Simulation summary

monoclinic Ag2 Nb4 O11 (Cc) / HSE06 hybrid DFT / static k value 135.7
tetragonal Cu4 La1 Li2 (I4/mmm) / r2SCAN meta-GGA / net magnetization 0.00 μB per atom
cubic Mg1 Nd2 Se4 (Fd-3m) / r²SCAN+rVV10 / volumetric mass density 4.98 g/cm^3 / signed distance to the hull of all other phases (positive above) 92 meV/atom
monoclinic Al1 Cu6 Li3 (P2_1/m) / DFT (PBEsol) / average volume per atom 12.2 Å³/atom
orthorhombic Hg2 Mg3 Se5 (Cmc2_1) / r²SCAN+rVV10 / average volume per atom 27.1 Å³/atom
tetragonal Ga7 Ge1 Na2 (P-4m2) / r²SCAN+rVV10 / average volume per atom 19.7 Å³/atom
LiNbO3-type MgTiO3 (R3c) / r2SCAN meta-GGA / volumetric mass density 3.92 g/cm^3 / signed distance to the hull of all other phases (positive above) 21 meV/atom / atomization energy per atom 6.20 eV per atom; vs experiment: MgTiO3 (R-3): density 3.91 g/cm³ (single crystal, synthetic crystals, specific gravity)
olivine LiCoPO4 / r²SCAN+U / formation energy from the elements -2.28 eV per atom
rhombohedral As2 K4 Zn1 (R-3m) / r²SCANh / average volume per atom 36.4 Å³/atom; vs experiment: volume 36.67 Å³/atom (293 K, diffraction)
orthorhombic Pd3 Se1(1 1 2) slab (Cmcm) / r²SCAN+rVV10 / surface energy σ 1.11 J/m2
Ti5Nb3 (Pmm2) / r2SCAN meta-GGA / average volume per atom 17.7 Å³/atom
hexagonal O4 Sn3 Sr1(10-10) slab (P-62c) / r2SCAN meta-GGA / surface energy σ 0.41 J/m2
Heusler Rh2MnGe (Fm-3m) / r2SCAN meta-GGA / average volume per atom 13.8 Å³/atom
triclinic B8 F32 Ga7 Re1 (P1) / HSEsol / formation energy from the elements -2.47 eV per atom
orthorhombic Bi2 Nb2 O9 Sr1 (Cmc2_1) / an optimally tuned hybrid (PBE-based) / tuned short-range Hartree–Fock exchange fraction 23.3 % / mean-square spread of the Wannier orbital chosen for optimal tuning 1.30 Å²
trigonal Ba3 O14 P2 Te1 Zn3 (P321) / r²SCAN+rVV10 / bulk modulus K 90 GPa